Calculated properties

When GaAl2PAs2 (Imm2, No. 44) (in the InAl2PAs2 lattice) is calculated with PBE (remark: without LO-TO splitting), the highest phonon wavenumber at q = 0 (without LO–TO splitting) is 375 cm^-1. When rutile TiO2 (P42/mnm) (-1.5% biaxial strain in the (001) plane) is calculated with GW (G0W0 from PBE), the calculated band-gap energy is 3.2 eV. As measured, unstrained TiO2 (rutile, P42/mnm) has a band gap of 3.05 eV. When Zr2PtCu (P4/mmm, No. 123) is calculated with PET-OMat-S (machine-learned potential), the lowest optical phonon frequency at Γ (imaginary shown as negative) is 76.22 cm^-1. We ran PET-OMat-S (machine-learned potential) on Sc4InAl3N8 (C2/m, No. 12) (+1% uniaxial deformation along [100]) and found that its E(ε) − E(0) is 0.796 meV atom⁻¹ and its uniaxial stress σ (positive in tension) is 2.356 GPa.